{"formula": "calcium metavanadate", "sg": "C2/m", "case": "ε_[001] = -0.5%, uniaxial", "xc": "PBEsol", "remark": "doubtful", "lattice parameter a [Å]": 10.34, "expt.": "CaV2O6 (C2/m): a = 10.063, b = 3.674, c = 7.04 Å (powder, synchrotron X-ray diffraction, on the paper's own axes)"}